Computed values

Measurements on InP (P63mc) find a band gap of 1.42 eV (nanostructure, 300 K, photoluminescence).
Task: estimate the SOGGA result for Ta at the In position (Ta_In) in WZ indium phosphide (1 in every 18 substituted) (remark: doubtful: the moment doesn't fit the electron count, so bands are partly filled on this k-mesh).
Answer: computed widest gap near the Fermi level 0.700 eV and computed gap between filled and empty levels 0.000 eV

Task: estimate the HSE06 result for MgYPt2Si2 [P-3m1].
Answer: density of states within about 0.2 eV of the Fermi level 0.303 states/eV per atom

Task: estimate the GAM result for Rh at the Ga position (Rh_Ga) in cubic gallium nitride (1 in every 16 substituted).
Answer: net spin moment of the cell 2 μB and largest spin moment on one atom 1.195 μB

Task: estimate the HSE06 result for trigonal CsCdTlCl6 [No. 149].
Answer: computed widest gap near the Fermi level 3.754 eV and computed gap between filled and empty levels 3.754 eV

Q: What does r2SCAN give for the neutral Hf vacancy (V_Hf) (next to 3 Ge and 10 Hf) in triclinic Hf3Ge [No. 1] (32-atom supercell)?
A: The density of states within about 0.4 eV of the Fermi level is 0.822 states/eV per atom.

Task: estimate the r2SCAN result for Ga at the Sn position (Ga_Sn) (6-fold site) in rhombohedral Pt2AuSn4 [No. 166] (1 in every 16 substituted).
Answer: density of states within about 0.4 eV of the Fermi level 0.327 states/eV per atom

Experiment gives CuCNS (R3m) a band gap of 3.6 eV (beta, hexagonal (rhombohedral), powder, UV-visible absorption).
Q: What does TM give for 3R β-CuCNS?
A: The computed widest gap near the Fermi level is 2.243 eV and the computed gap between filled and empty levels is 2.243 eV.

Task: estimate the PBEsol+DMFT result for Au at the Cu position (Au_Cu) in tetragonal Ti4Rh5Cu [No. 123] (1 in every 4 substituted).
Answer: largest lasting moment of a d shell in the paramagnet 0.170 μB and largest instantaneous moment of a d shell 1.580 μB

Q: What does HSE06 give for orthorhombic La4CoSb2 [No. 65]?
A: The computed band gap is 0.00 eV.

Task: estimate the BLYP result for orthorhombic NbRh [No. 51].
Answer: density of states within about 0.4 eV of the Fermi level 0.913 states/eV per atom

Q: What does r2SCAN give for hexagonal SrCuGe(11-20) [No. 194] (6.2-Å-thick slab)?
A: The work function is 3.16 eV.

Task: estimate the HSE06 result for a neutral P vacancy (site 3 of 3) in Ga5AlP3Sb3 [Pmm2] (24-atom cell).
Answer: computed gap between filled and empty levels 0.000 eV

Task: estimate the PBEsol result for a film with its surfaces parallel to the (110) planes of Rh8Pt (~11 Å thick ({100} of the parent cubic lattice), outermost Rh replaced by Co).
Answer: work function 4.60 eV

Q: What does HSE06 give for monoclinic thallium hexafluoroantimonate (TlSbF6) [No. 12] (remark: doubtful)?
A: The hole mass (harmonic mean over directions) is 2.287 m_e.

Q: What does r2SCAN give for CuBSSe [I212121]?
A: The lattice constant a is 5.032 Å, the lattice constant b is 5.237 Å and the lattice constant c is 9.355 Å.

Q: What does HSE06+SOC give for P substituting for S in Y2S2Se [Immm] (1 in 14)?
A: The net spin moment of the cell is 0.994 μB, the largest spin moment on one atom is 0.312 μB and the largest orbital moment on one atom, in size is 0.001 μB.

Task: estimate the PBEsol result for BaHBr2 [P2/m].
Answer: mean electronic relative permittivity 3.524 and long-wavelength refractive index (mean over directions) 1.877

Task: estimate the r²SCAN+rVV10 result for a neutral As antisite on the Ni site (As_Ni) (site 1 of 2) in triclinic Zr2TiPd2Ni2As4 [No. 1] (supercell size: 33 atoms, reference: pure elements).
Answer: defect formation energy 3.11 eV

Q: What does r2SCAN give for Nb substituting for V (site 2 of 2) in V2WMoSi8 [P2/m] (1 in 4)?
A: The density of states within about 0.4 eV of the Fermi level is 0.296 states/eV per atom.

Q: What does PET-OMat-S (machine-learned potential) give for tetragonal Nb5CrMn4(101) [No. 123] (11.9-Å-thick slab)?
A: The surface energy is 2.81 J/m².

Q: What does r2SCAN give for monoclinic Pd5Au(100) [No. 12] (11.3-Å-thick slab)?
A: The surface energy is 1.43 J/m².

Task: estimate the SevenNet-0 (machine-learned potential) result for NiAgIn2 [Imm2].
Answer: energy of formation -0.07 eV per atom

Q: What does r2SCAN give for tetragonal Y2RuNi(110) [No. 123] (9.5-Å-thick slab)?
A: The work function is 3.47 eV.

Task: estimate the BLYP result for Ti at the Y position (Ti_Y) (next to 3 Ca, 12 Mg and 1 Y) in trigonal CaMg8Y3 [No. 156] (1 in every 9 substituted) (remark: doubtful: it includes the strain energy of another functional's geometry).
Answer: substitution energy 1.43 eV

Task: estimate the AM05 result for the (010) surface of LaPd8In2 [P-1] (18.5 Å film) (remark: doubtful: it includes the strain energy of another functional's geometry).
Answer: surface energy 1.45 J/m²

Q: What does r2SCAN give for hexagonal SrCu3 [No. 194]?
A: The density of states within about 0.2 eV of the Fermi level is 0.378 states/eV per atom.

Q: What does HSE06 give for Ga at the Zn position (Ga_Zn) in tetragonal ordered Mg0.5Zn0.5O [No. 122] ((001)-oriented, in-plane biaxial strain of +0.75%, 1 of 8 sites doped) (remark: doubtful: it includes the strain energy of another functional's geometry)?
A: The substitution energy is 0.59 eV.

Q: What does LDA give for tetragonal Zn3Se2Te(100) [No. 119] (4.1-Å-thick slab)?
A: The computed smallest direct gap is 2.071 eV.

Task: estimate the PET-OMat-S (machine-learned potential) result for IrPd2Zn5 [I4/mmm].
Answer: elastic constant C44 70.33 GPa, Poisson's ratio (Hill average) 0.343, longitudinal speed of sound in a polycrystal 4.408 km/s, transverse speed of sound in a polycrystal 2.154 km/s and elastic Debye temperature 296.4 K

Q: What does r2SCAN give for the neutral Ru self-interstitial (Ru_i) in hexagonal Y6RuSb2 [No. 189] (27-atom supercell)?
A: The density of states within about 0.4 eV of the Fermi level is 0.790 states/eV per atom.

Q: What does r2SCAN give for W at the Mn position (W_Mn) (site 1 of 2) in tetragonal Mn2FeNi [No. 119] (1 in every 16 substituted)?
A: The substitution energy is 0.09 eV.

Task: estimate the HSE06 result for a (110) film of PdCu4Zn5 (about 8 Å thick) (remark: doubtful).
Answer: density of states within about 0.2 eV of the Fermi level 0.346 states/eV per atom